Simulation summary

* MgCdZn3O5 in R3m: GGA-PBE average volume per atom 13.1 Å³/atom
* tetragonal potassium niobate: MACE-MPA-0 (machine-learned potential) average volume per atom 13.7 Å³/atom [measured: volume = 12.98 Å³/atom (diffraction)]